First-principles data

* Ni5CuIn4 (P4/mmm): DFT (r2SCAN) density of states within about 0.2 eV of the Fermi energy 0.470 states/eV per atom
* NbPd2 (Immm, #71), pressurized to 3 GPa: DFT (r2SCAN) density of states within about 0.2 eV of the Fermi energy 0.582 states/eV per atom, mean magnitude of the group velocity on the Fermi surface 5.799 10⁵ m/s
* HfZr4N5 (I4/mmm, #139): hybrid DFT (HSE06) density of states within about 0.2 eV of the Fermi energy 0.270 states/eV per atom
* LuMn2Ge2 (I4/mmm, #139): LAK density of states within about 0.2 eV of the Fermi energy 0.513 states/eV per atom, spin polarisation near the Fermi level -44.96 %, maximum local spin moment 3.717 Bohr magnetons; vs experimental value: ordered moment 2.32 μB (polycrystal, for Mn, 2 K, neutron powder diffraction)
* Ti2Ni7 (C2/m): DFT (r2SCAN) density of states within about 0.2 eV of the Fermi energy 0.889 states/eV per atom
* Nb3W5 (Im-3m, #229): AM05 density of states within about 0.2 eV of the Fermi energy 0.472 states/eV per atom
* CoPtPdNi5 (P4/mmm, #123), +1% strain applied along the [110] axis: DFT (PBEsol) density of states within about 0.2 eV of the Fermi energy 1.415 states/eV per atom, spin polarisation near the Fermi level -69.38 %, maximum local spin moment 1.868 Bohr magnetons, energy relative to the unstrained structure 0.796 meV atom⁻¹, uniaxial stress (+ tensile, − compressive) 2.241 GPa
* β-tungsten, -0.5% strain applied along the [110] axis: DFT (r2SCAN) (remark: doubtful) density of states within about 0.2 eV of the Fermi energy 0.326 states/eV per atom
* YTi2As3 (I4/mmm): MS-B86bl density of states within about 0.2 eV of the Fermi energy 0.736 states/eV per atom
* Mn2Al3Ga3 (C222, #21), (001) plane strained biaxially by +2.4%, remaining dimensions unchanged: DFT (r2SCAN) density of states within about 0.2 eV of the Fermi energy 0.406 states/eV per atom, spin polarisation near the Fermi level 6.62 %, maximum local spin moment 2.959 Bohr magnetons
* W2Ru7Pt (P3m1, #156): DFT (r2SCAN) density of states within about 0.2 eV of the Fermi energy 0.838 states/eV per atom
* La4Tl2O (I4/mmm, #139): hybrid DFT (HSE06) density of states within about 0.2 eV of the Fermi energy 0.372 states/eV per atom, Voigt–Reuss–Hill shear modulus 30.58 GPa, polycrystalline Young's modulus (Hill) 78.17 GPa, stiffness matrix element C11 115.5 GPa, stiffness matrix element C12 39.96 GPa, stiffness matrix element C13 34.50 GPa
* La3O (R-3c, #167): DFT (PBEsol) density of states within about 0.2 eV of the Fermi energy 1.274 states/eV per atom
* InTe2 (P-3m1, #164), -1% (10-10) biaxial strain: DFT (PBEsol) density of states within about 0.2 eV of the Fermi energy 0.530 states/eV per atom, mean magnitude of the group velocity on the Fermi surface 8.208 10⁵ m/s, energy relative to the unstrained structure 1.275 meV atom⁻¹, mean in-plane stress (negative in compression) -0.698 GPa
* CsTlRuH6 (F-43m, #216): TM density of states within about 0.2 eV of the Fermi energy 0.930 states/eV per atom
* Ca2FePbO6 (I4/m, #87): r2SCAN-L (remark: not the ground state) density of states within about 0.2 eV of the Fermi energy 0.198 states/eV per atom, spin polarisation near the Fermi level -71.46 %, maximum local spin moment 1.846 Bohr magnetons
* Zr4IrPdP2 (Pm, #6): DFT (r2SCAN) density of states within about 0.2 eV of the Fermi energy 0.564 states/eV per atom
* trinickel phosphide (P6322, #182): DFT (PBEsol) density of states within about 0.2 eV of the Fermi energy 0.422 states/eV per atom
* Ni2AuZn (P4/mmm, #123), pressurized to 7.5 GPa: MVS density of states within about 0.2 eV of the Fermi energy 0.802 states/eV per atom, mean magnitude of the group velocity on the Fermi surface 3.034 10⁵ m/s, spin polarisation near the Fermi level -74.05 %, maximum local spin moment 0.371 Bohr magnetons
* AuPd2CuSn2 (P3m1, #156), -0.5% strain applied along the [1-100] axis: GAM density of states within about 0.2 eV of the Fermi energy 0.306 states/eV per atom, energy relative to the unstrained structure 0.135 meV atom⁻¹, uniaxial stress (+ tensile, − compressive) -0.488 GPa
* HfNb2NiSi4 (Pm, #6): WC density of states within about 0.2 eV of the Fermi energy 0.375 states/eV per atom
* TaCr2B4 (Immm, #71), constrained to the VCr2B4 lattice: DFT (r2SCAN) density of states within about 0.2 eV of the Fermi energy 0.534 states/eV per atom
* TaPt3 (Fm-3m, #225): HISS density of states within about 0.2 eV of the Fermi energy 0.629 states/eV per atom, mean magnitude of the group velocity on the Fermi surface 5.593 10⁵ m/s, stiffness matrix element C11 161.5 GPa, stiffness matrix element C12 343.2 GPa, stiffness matrix element C44 156.9 GPa
* RhPt3 (Pm-3m, #221), +1.2% (001) biaxial strain: DFT (r2SCAN) density of states within about 0.2 eV of the Fermi energy 1.731 states/eV per atom, mean magnitude of the group velocity on the Fermi surface 3.505 10⁵ m/s, energy relative to the unstrained structure 3.890 meV atom⁻¹, mean in-plane stress (negative in compression) 3.324 GPa